DFT results

MnO6Y2Zn in C2/m, no spin; DFT-PBEsol; E − E_FM (FM-initialized reference): 1546 meV per Mn atom
PuSi2 (plutonium disilicide) in P6/mmm; rMS-RPBEl (remark: not the ground state); volume per atom: 17.9 Å³ per atom [experimental value: PuSi2 (I41/amd): volume 17.99 Å³/atom (diffraction)]
stannite Ag2Se4SiZn, -1.5% biaxial strain in the (001) plane; DFT-PBEsol; volume per atom: 23.2 Å³ per atom
CaO6PbSn2 in Fm-3m; DFT (r2SCAN); formation energy: -1.97 eV per atom
Ir2I5Br in Cm; hybrid DFT (HSE06); calculated band gap: 2.26 eV
O4Rb3Rh in I4/mmm; DFT (r2SCAN); cell length a: 6.547 Å; c-axis lattice parameter: 7.322 Å; ρ_calc: 4.479 g/cm3; ⟨d_NN⟩: 2.252 Å; shortest O nearest-neighbour distance: 1.854 Å; longest O–neighbour distance in the first coordination sphere: 1.854 Å
AlB2-type hafnium diboride, +3% uniaxial strain along [0001]; AM05; volume per atom: 9.9 Å³ per atom [experimental value: unstrained HfB2 (P6/mmm): volume 9.90 Å³/atom (diffraction)]
MgIn2S4 (magnesium indium sulfide) in P6_3mc, -0.5% uniaxial strain along [1-100]; rev-vdW-DF2; volume per atom: 23.8 Å³ per atom [experimental value: unstrained MgIn2S4 (Fd-3m): volume 21.80 Å³/atom (diffraction)]
Bi2In7 in P-31m; HLE17 (remark: doubtful); average DOS within approximately ±0.2 eV of the Fermi level: 0.516 states/eV per atom
C4FeO4 in Ibam; r2SCAN+rVV10; volume per atom: 13.6 Å³ per atom
Ag6MnPt2 in Immm, spins ferromagnetic; DFT-PBEsol; average DOS within approximately ±0.4 eV of the Fermi level: 0.308 states/eV per atom; DOS spin polarization near E_F: -4.84 %; max. atomic spin moment m_s: 3.984 Bohr magnetons
Al3Ir3Ti2 in R-3m; DFT-PBEsol; formation energy: -0.67 eV per atom
Mg4BiSe2Cl in I4/mmm; SCAN+rVV10; volume per atom: 22.1 Å³ per atom
VMnCo6 in P-6m2; DFT-PBEsol; lowest zone-center optical phonon frequency (negative if imaginary): 164.9 cm⁻¹
C4H8N2O4 in C2/m, +1.2% shear strain between [100] and [010]; GLLB-SC (remark: doubtful); hole eff. mass (directional harmonic avg.): 8.329 m_e
RhTa in P2_1/m; M06-SX; average DOS within approximately ±0.2 eV of the Fermi level: 0.407 states/eV per atom; ⟨v_F⟩: 7.429 10⁵ m/s
TeS2 (tellurium disulfide) in P-3m1; r2SCAN+D3(BJ); bulk modulus K: 32 GPa
C8H8Fe2N8O4S2 in P-1; rVV10 (remark: doubtful: a label or description may not fit the structure that was computed); lowest zone-center optical phonon frequency (negative if imaginary): 24.00 cm⁻¹
Ga2In in I4/mmm; HSE12s (remark: doubtful: the k-mesh, or the interpolation on it, may be too coarse); volume per atom: 21.4 Å³ per atom
Ir2NiTi in I-4m2, on the lattice of TiCo2Ni; DFT-PBEsol; average DOS within approximately ±0.2 eV of the Fermi level: 1.006 states/eV per atom; ⟨v_F⟩: 2.393 10⁵ m/s; max. atomic spin moment m_s: 0.000 Bohr magnetons
SO2 (sulfur dioxide) in Aea2, +1.6% uniaxial strain along [100]; B1WC; lowest photon energy hν with α ≥ 10 μm⁻¹: 5.209 eV; optical reflectivity at a wavelength of 589 nm: 6.186 %; n(589 nm): 1.662; extinction coefficient κ (λ = 589 nm): 0.000; n(193 nm): 2.223; extinction coefficient κ (λ = 193 nm): 0.521 [experimental value: SO2 (Aea2): refractive index 1.48 (film, at 670 nm, 85 K, two-angle laser interferometry)]
Co3MoRu6 in P3m1, +1% biaxial strain in the (10-10) plane; hybrid DFT (HSE06); average DOS within approximately ±0.2 eV of the Fermi level: 0.534 states/eV per atom; DOS spin polarization near E_F: 4.16 %; max. atomic spin moment m_s: 2.289 Bohr magnetons
AgCs2F6Sc in Fm-3m; HSE06+BSE; lowest direct exciton binding energy: 3.165 eV; index of refraction at 589 nm (excitons included): 1.593
NbO10Ta3 in P1, +3% uniaxial strain along [100], other dimensions held; evGW0@r2SCAN; calculated band gap: 4.61 eV